Computed values

crystal, symmetry, case, theory, cell volume per atom [A^3/atom], experiment
B2 AlIr, -, -, vdW-DF-cx, 13.6, -
Pt3Fe3Nb2, No. 47, -, r2SCAN meta-GGA, 14.3, -
RuSn2, Fm-3m, -, rSCAN, 21.3, RuSn2 (I4/mcm): volume = 19.37 Å³/atom (diffraction)
In2Ga5PSb6, R3m, at 1 GPa, DFT (PBEsol), 28.5, -
InSc2Se, No. 166, -, DFT (PBEsol), 21.7, -
Ir3Co, No. 221, (001) in-plane biaxial strain of -2.4%, SCAN+rVV10, 12.4, -
AuNiSb4, No. 123, -, r2SCAN meta-GGA, 24.1, -
Ga2TeSe, No. 164, under an applied pressure of 8 GPa, HSE06+D3, 23.3, -
cristobalite-type GeO2, No. 92, -, DFT-LDA, 13.6, GeO2 (P42/mnm): volume = 9.22 Å³/atom (diffraction)
Zn4CoY, No. 216, -, DFT (PBEsol), 14.9, -
MoHf2, No. 12, -, r2SCAN meta-GGA, 19.7, -
PbAu7, No. 225, -, r2SCAN+rVV10, 18.5, -